Calculated properties

## rhombohedral Rb3K2AuSb2 [R-3m, rhombohedral]
GW (G0W0@HSE06) results
calculated band gap: 1.96 eV

## cubic niobium-tin, +3% biaxial strain in the (001) plane, other dimensions held
LAK results
calculated band gap: 0.00 eV
experiment: unstrained Nb3Sn (A15, Pm-3n): band gap 0 eV (a metal, no gap)

## orthorhombic CN2OSe2 [P212121, orthorhombic], at 1 GPa
sX-LDA results
calculated band gap: 1.39 eV

## Ga2B2As3Sb [P3m1], -2% biaxial strain in the (10-10) plane
HSE06 hybrid DFT results
calculated band gap: 0.00 eV

## orthorhombic AgSnTlS3 [Cmcm, orthorhombic], +1.6% biaxial strain in the (001) plane
HSE06 hybrid DFT results
calculated band gap: 0.99 eV

## orthorhombic WCu [Pmma, orthorhombic], on the lattice of WIr
DFT (PBEsol) results
calculated band gap: 0.00 eV

## Ag2CO3 [P21/m], +2% uniaxial strain along [001]
LAK results
calculated band gap: 1.06 eV
experiment: Ag2CO3 (P21/m): optical gap 2.36 eV (from a Tauc plot for an indirect gap, at an unstated temperature, by diffuse reflectance, on a powder)

## orthorhombic NiAgCu6 [Pmm2, orthorhombic], +1% biaxial strain in the (010) plane
DFT (PBEsol) results
calculated band gap: 0.00 eV

## monoclinic Sr2LuBiO6 [C2/m, monoclinic]
revTPSS results
calculated band gap: 2.04 eV

## monoclinic CoRu5Sn6 [C2/m, monoclinic], +1.2% biaxial strain in the (001) plane
DFT-LDA results
calculated band gap: 0.00 eV

## Mo3SSe5 [Cm]
PBEsol+DMFT results
calculated band gap: 0.87 eV

## Mg4HfTiO8 [P-1]
HSE06 hybrid DFT results
calculated band gap: 4.62 eV

## Hf2ZrSiO8 [P-42m]
LAK results
calculated band gap: 4.35 eV

## Zr3Pt2NiGe3 [P3m1], +1% biaxial strain in the (11-20) plane
DSH+SOC results
calculated band gap: 0.77 eV

## trigonal MoTi2SnS8 [P3m1, trigonal]
DFT-LDA results
calculated band gap: 0.00 eV

## orthorhombic indium oxide [Cmc21, orthorhombic], -3% biaxial strain in the (001) plane
r²SCAN+rVV10 results
calculated band gap: 1.67 eV
experiment: unstrained In2O3 (bixbyite, Ia-3): band gap 2.7 eV (indirect, from optical absorption, approximate)

## tetragonal Li4Sr4Bi3Sb [I4mm, tetragonal], +1.5% uniaxial strain along [100]
DFT-LDA results
calculated band gap: 0.65 eV

## monoclinic Ag2Sn5 [C2/m, monoclinic], on the lattice of Ag2In5
r2SCAN meta-GGA results
calculated band gap: 0.00 eV

## orthorhombic Nb3Co3Pt2 [Pmm2, orthorhombic]
DFT (PBEsol) results
calculated band gap: 0.00 eV

## ScV2 [P6/mmm]
DFT-LDA results
calculated band gap: 0.00 eV

## Sc2RuIr [Fm-3m]
PBEsol+DMFT results
calculated band gap: 0.00 eV

## beta-MoSi2 [P6222], -1% uniaxial strain along [11-20]
HSE06 hybrid DFT results
calculated band gap: 0.52 eV

## tetragonal MgHfBi [P4/nmm, tetragonal]
r2SCAN meta-GGA results
calculated band gap: 0.00 eV

## monoclinic Cu2Fe2TeO6 [C2/m, monoclinic]
HSE06 hybrid DFT results
remark: doubtful
calculated band gap: 0.52 eV